DFT results

[SevenNet-0 (machine-learned potential)] TiCoGe (space group P-62m), +0.8% uniaxial strain along [0001]: V/N = 13.8 Å³/atom
[TASK] selenium (space group C2/c, #15), under 4 GPa pressure: hole eff. mass (directional harmonic avg.) = 0.499 m₀ [experiment: Se (trigonal, P3121) at ambient pressure: hole mass = 1.4 m_e (density-of-states)]
[PBEsol+SOC] RhCs₂Cl₂Br₄ (space group I4/mmm, #139): density of states within about 0.2 eV of the Fermi energy = 0.946 states/eV per atom, maximum local spin moment = 0.272 μB, maximum magnitude of the site-projected orbital moment = 0.102 μB
[HSE] Hf2Mn2N (space group Cmmm): computed band gap E_g = 0.00 eV
[GGA-PBEsol] MoCrNb₂ (space group P4/mmm, #123): lowest zone-center optical phonon frequency (negative if imaginary) = 182.4 1/cm
[DFT-LDA] CoHgF2 (space group R-3m), spins parallel: maximum local spin moment = 2.407 μB
[GGA-PBEsol] potassium peroxide (space group Cmce, #64), uniaxially strained by -1.5% along [100]: elastic strain energy = 0.811 meV/atom, stress along the uniaxial loading direction (positive for tension) = -0.824 GPa
[ωB97X] BiKSTe (space group R3m, #160): computed band gap E_g = 6.30 eV
[HSE] Ga₂BaP₂O₇ (space group R32, #155), same cell size and shape as BaGa₂B₂O₇ (remark: doubtful: a control may not isolate what it is meant to, or may not be quite as described): computed band gap E_g = 5.31 eV
[r²SCAN] K4RuO4 (space group C2/m) (remark: doubtful): hole eff. mass (directional harmonic avg.) = 7.885 m₀
[r²SCAN] InLiS (space group R-3m): density = 3.585 g/cm3, mean NN distance = 2.390 Å, unit-cell parameter a = 6.286 Å, lattice parameter c = 24.99 Å, average nearest-neighbor distance at the 2-coordinate Li site = 2.228 Å
[PET-OMat-S (machine-learned potential)] ScPS₂Se₂ (space group P1, #1): lowest zone-center optical phonon frequency (negative if imaginary) = 44.50 1/cm
[revTPSS] Hf₄Se₃S (space group C2, #5) (remark: doubtful: it includes the strain energy of another functional's geometry): enthalpy of formation = -1.33 eV atom⁻¹
[GGA-PBEsol] AuPd₅P (space group P4/mmm, #123): computed band gap E_g = 0.00 eV
[optB86b-vdW] SnZrSe₂S₂ (space group P-4, #81), +1.6% equibiaxial strain in (110): computed minimum direct band gap = 1.029 eV
[r²SCAN+D3(BJ)] Sb2AsS2 (space group C2/m), +4.5% biaxial strain in the (100) plane: V/N = 26.0 Å³/atom [experiment: unstrained Sb2AsS2 (C2/m): volume = 24.04 Å³/atom (diffraction)]
[r²SCAN] NiRh3Co4 (space group P4mm), -0.75% uniaxial strain along [110]: density of states within about 0.2 eV of the Fermi energy = 1.067 states/eV per atom, spin polarisation near the Fermi level = -32.98 %, maximum local spin moment = 1.998 μB
[HSE06+D3] C₄H₈CuN₂O₄ (space group P2₁/c, #14), under 4 GPa pressure: density = 2.561 g/cm3, mean NN distance = 1.162 Å, shortest N nearest-neighbour distance = 1.017 Å, longest N–X distance (X = first-shell neighbor) = 1.018 Å, relative volume variation = -12.62 %
[r²SCAN] scandium oxyfluoride (space group R-3m, #166): V/N = 10.8 Å³/atom [experiment: ScOF (P21/c): volume = 11.46 Å³/atom (diffraction)]
[rMS-RPBEl] La6Mn2InGaS14 (space group P3), spins ferromagnetic: magnetization M = 0.42 μB/atom
[PET-OMAD-S (machine-learned potential)] AlInAs₂ (space group P3m1, #156), under biaxial strain of -3% in the (11-20) plane, other dimensions fixed (remark: without LO-TO splitting): maximum zone-center phonon frequency (no LO-TO splitting) = 364 1/cm
[WC] HgAg₂SiSeTe₃ (space group Cm, #8), Cm ordering, 50% unlike pairs (remark: doubtful: it includes the strain energy of another functional's geometry): enthalpy of formation = 0.06 eV atom⁻¹
[DFT-LDA] RhCoTa₄ (space group F-43m, #216) (remark: not the ground state; doubtful): density of states within about 0.2 eV of the Fermi energy = 0.635 states/eV per atom
[HSE] BiAlZn₂O₆ (space group R3, #146): computed minimum direct band gap = 2.139 eV, median photon energy of the optical transitions = 8.351 eV